Calculated properties

| crystal | symmetry | case | theory | remark | calculated Eg^dir [eV] | experiment |
|---|---|---|---|---|---|---|
| silver bismuth chloride (AgBiCl4) | - | two-dimensional structure, uniaxially strained by +1% along a shortest lattice vector | HSE06@PBE | - | 3.080 | - |
| orthorhombic As1 Nb1 O4 | Cmcm | - | PBE | - | 1.421 | - |
| rhombohedral lithium niobium bismuth oxide (Li2NbBiO6) | R3 | uniaxial strain ∥ [1-100]: -2.4% | HSE06@PBE | - | 2.976 | - |
| monoclinic titanium tin oxide (Ti2SnO6) | C2 | - | GW (G0W0@PBE) | - | 5.717 | - |
| monoclinic Al2 Ga2 In1 N6 Y1 | Cm | - | HSE06@PBE | - | 2.851 | - |
| orthorhombic ordered Mg0.5Zn0.5F2 | Cmmm | - | LDA | - | 4.960 | - |
| orthorhombic barium calcium hafnium oxide (BaCaHf2O6) | Amm2 | keeping the BaSrHf2O6 lattice | PBE0 | - | 6.402 | - |
| monoclinic Ge3 S2 Se2 Sn1 | Pm | (001)-plane biaxial strain: +1.6% | HSE06@PBE | - | 1.597 | - |
| trigonal ordered In0.5Al0.5N | P3m1 | - | HSE06@PBE | - | 1.643 | In0.5Al0.5N (alloy, wurtzite, P63mc): optical gap = 2.56 eV (film, sputtered on sapphire, degenerate n-type 10^20-10^21 cm-3, Burstein-Moss shifted) |
| trigonal Al3 As2 P1 | P3m1 | - | HSE06@PBE | - | 2.908 | - |
| trigonal ordered Mg0.5Zn0.5O | P3m1 | at 10 GPa | HSE06+D3(BJ)-ATM | - | 3.653 | Mg0.5Zn0.5O (alloy, P63mc): band gap = 4.5 eV (film) |
| monoclinic ScTaO4 (scandium tantalate) | P2/c | keeping the DyTaO4 lattice | PBEsol | - | 3.688 | - |
| orthorhombic ordered SnSe0.5Te0.5 | Amm2 | (001)-plane biaxial strain: +3% | TPSS | doubtful | 0.574 | - |
| tetragonal ordered MgSe0.4Te0.6 | I-4m2 | - | LDA | - | 2.115 | - |
| trigonal ordered Sn0.25Si0.75C | P3m1 | - | GW (G0W0@PBE) | - | 3.411 | - |
| Bi4Se3Te3 | - | sheet, on the lattice of Bi4S3Te3 | HSE06 | - | 1.844 | - |
| trigonal Al3 As2 Sb1 | P3m1 | uniaxial strain ∥ [0001]: +0.75% | PBEsol | - | 0.605 | - |
| rhombohedral indium gallium oxide (InGaO3) | R32 | (0001)-plane biaxial strain: -2.4% | PBE | - | 1.671 | unstrained InGaO3 (β-Ga2O3 type, C2/m): band gap = 3.3 eV (approximate) |
| tetragonal yttrium scandium indium nitride (YSc2InN4) | P4mm | at 2.5 GPa | revPBE | - | 0.490 | - |
| chalcopyrite magnesium silicon nitride | - | - | SCAN | - | 4.248 | MgSiN2 (Pna21): smallest direct gap = 6.35 eV (film, optical transmittance) |
| orthorhombic Al6 As1 P5 | C222 | - | HSE06@PBE | - | 2.231 | - |
| SnGeSeTe | Pm | +5.4% shear strain between [100] and [010] | HSE06@PBE | - | 0.954 | - |
| As (arsenic) | - | two-dimensional structure | HSE06 | - | 0.679 | - |
| MgGeN2 | R-3m | -1.6% uniaxial strain along [0001] | PBE+D3+SOC | - | 2.709 | MgGeN2 (Pna21): band gap = 4.28 eV (film, optical transmittance) |
| BaSrNBr | R3m | - | revTPSS | - | 1.579 | - |
| ScAlN2 | P3m1 | - | GW (G0W0@PBE) | - | 4.497 | - |
| tetragonal Ge1 Nb1 S8 Si1 Y1 | I-4m2 | - | HSE06 | - | 1.738 | - |
| tetragonal strontium zirconium lead oxide (Sr3Zr2PbO9) | P4/mmm | - | r2SCAN | - | 2.182 | - |
| tetragonal silicon disulfide | - | (001)-plane biaxial strain: -0.8% | revPBE+D3(BJ) | doubtful: it relaxed to a cell whose proportions differ from the given one's by over 8% | 2.751 | - |
| WSeTe | - | sheet | PBE | - | 1.351 | - |
| trigonal ordered In0.5Sc0.5N | P3m1 | under biaxial strain of +2% in the (0001) plane, other dimensions fixed | GW (G0W0@PBE) | - | 1.941 | - |
| rhombohedral As3 Ga2 In3 P2 | R3m | - | PBE0 | - | 1.438 | - |